Simulation summary

Crystal  Space group  Case  Theory  Volume [Å³/atom]  measured
CaW4As4  Cmmm  no spin  r2SCAN  19.1  -
CdIn4I6  P4/mnc  -  HSEsol  35.0  volume = 36.39 Å³/atom (diffraction)